At the PET-MAD-S 1.6 (machine-learned potential) level, Ge3Si3N8 [C2] (-0.5% uniaxial strain along [100]) shows an energy relative to the unstrained cell of 0.284 meV/atom and a uniaxial stress, positive in tension of -1.765 GPa.

When Ta (Im-3m) is measured, the volume is 18.06 Å³/atom (diffraction). According to r²SCAN, bcc tantalum has a volume of 18.1 Å³/atom.

Measurements on HgO (Imm2) find a volume of 16.13 Å³/atom (diffraction). According to r²SCAN, HgO [F-43m] has a volume of 18.0 Å³/atom.

According to MACE-MPA-0+D3(BJ) (machine-learned potential), Ba2ZrPbO6 [Fm-3m] has a bulk modulus of 135 GPa.

At the rev-vdW-DF2 level, MoTiSe₂Te₂ [No. 187] shows a formation energy of -0.57 eV/atom.

According to GGA-PBE, BaTiO2S [Pm] (-2.4% uniaxial strain along [010], other dimensions held) has a calculated smallest direct gap of 1.810 eV.

At the LDA level, WSbBr [No. 187] shows a density of states within about 0.2 eV of the Fermi level of 0.766 states/eV per atom.

According to PW91, gold has a density of states within about 0.2 eV of the Fermi level of 0.293 states/eV per atom and a mean Fermi velocity of 13.30 10⁵ m/s.

According to r²SCAN, Cr₂Mo₂SrO₉ [No. 139] has a net magnetic moment of 0.53 μB/atom.

At the GGA-PBEsol level, LiGeNO [No. 29] (on the lattice of LiSiNO) shows a calculated smallest direct gap of 3.731 eV.

According to r2SCAN+rVV10, Ga2B4N5As [Cm] (remark: doubtful) has a density of states within about 0.4 eV of the Fermi level of 0.099 states/eV per atom.

At the MACE-MPA-0 (machine-learned potential) level, ordered Sn₀.₅Si₀.₅O₂ [No. 9] shows a formation energy of -2.21 eV/atom.

In experiments on unstrained BaO2 (C11, I4/mmm), the static permittivity is 10.7 (at 2 MHz). According to GGA-PBE, CaC2-type barium peroxide (+3.6% shear strain between [001] and [100]) has a static dielectric constant of 18.6.

According to GGA-PBE, W₂VTiN₂ [No. 5] has a density of states within about 0.4 eV of the Fermi level of 0.469 states/eV per atom.

At the GGA-PBE level, Hf₂SSe₂Te [No. 156] (P3m1 order with 20% unlike pairs) shows a calculated band gap of 0.00 eV.

According to GGA-PBEsol, Al₂GaScN₄ [No. 6] (+0.75% uniaxial strain along [010]) has a longest distance from Sc to its first shell of neighbours of 2.127 Å and a mean transverse strain of -0.220 %.

According to r²SCAN, ordered In₀.₈₇₅Al₀.₁₂₅As [No. 25] (+1.5% biaxial strain in the (001) plane) has a volume of 28.1 Å³/atom.

Experimentally, SiSe2 (Ibam) has a volume of 28.25 Å³/atom (diffraction). At the PBE+D3(BJ) level, SiSe2 [Ibam] shows a volume of 26.8 Å³/atom.

According to LDA, Ti2AgIn [P4mm] has a lattice constant a of 3.282 Å, a lattice constant c of 6.304 Å, a density of 7.785 g/cm³ and a mean distance to the nearest neighbour of 2.774 Å.

At the SevenNet-0 (machine-learned potential) level, Bi₄Mg₄YbBa [No. 12] shows a bulk modulus of 29 GPa.

According to r²SCAN, rock-salt magnesium sulfide [No. 225] has a hole mass (harmonic mean over directions) of 0.528 m_e.

At the CHGNet 0.3.0 (machine-learned potential) level, TiNiLa₂O₆ [No. 123] shows a volume of 12.2 Å³/atom.

According to GGA-PBE, GeSb₂SeTe₃ [No. 44] has a formation energy of -0.04 eV/atom.

When TiO2 (Pbca) is measured, the band gap is 3.3 eV (brookite, approximate value). At the HSE06 level, brookite (titanium dioxide) shows a calculated band gap of 3.76 eV.

At the vdW-DF-cx level, O1-CoO2 [P-3m1] shows a density of states within about 0.2 eV of the Fermi level of 0.888 states/eV per atom, a mean Fermi velocity of 1.594 10⁵ m/s, a spin polarisation near the Fermi level of -41.08 % and a largest spin moment on one atom of 0.503 μB.

According to GGA-PBE, ordered Si₀.₅Ge₀.₅ [No. 194] has a formation energy of 0.35 eV/atom.

At the GGA-PBEsol level, magnesium germanium nitride [No. 156] (-0.8% biaxial strain in the (0001) plane) (remark: doubtful: the gap is so narrow that the bands may be inverted) shows a hole mass (harmonic mean over directions) of 0.405 m_e.

According to GGA-PBEsol, PbSi₂C₂Sn [No. 156] has a volume of 17.3 Å³/atom.

According to GGA-PBEsol, a sheet of Bi4SeTe5 (+2.4% uniaxial strain in its plane, at right angles to a shortest lattice vector) has a lattice constant a of 4.279 Å, a lattice constant b of 7.631 Å, a mean distance to the nearest neighbour of 3.062 Å, a height between the outermost atoms of 7.423 Å, a shortest distance from Te to its first shell of neighbours of 3.036 Å and a longest distance from Te to its first shell of neighbours of 3.203 Å.

According to RPBE+D3, ordered In₀.₅Al₀.₅N [No. 156] (+1% biaxial strain in the (0001) plane, other dimensions held) has a mean electron effective mass of 0.15 m_e.

At the GGA-PBE level, ZrHfGe₂O₈ [No. 21] (on the lattice of HfZrTi2O8) (remark: doubtful) shows a hole mass (harmonic mean over directions) of 4.634 m_e.

At the r²SCAN level, lanthanum scandate [No. 156] (on the lattice of LaLuO3) shows an elastic constant C11 of 166.1 GPa, an elastic constant C12 of 114.5 GPa, an elastic constant C13 of 48.78 GPa, an elastic constant C33 of 88.45 GPa and an elastic constant C44 of 47.74 GPa.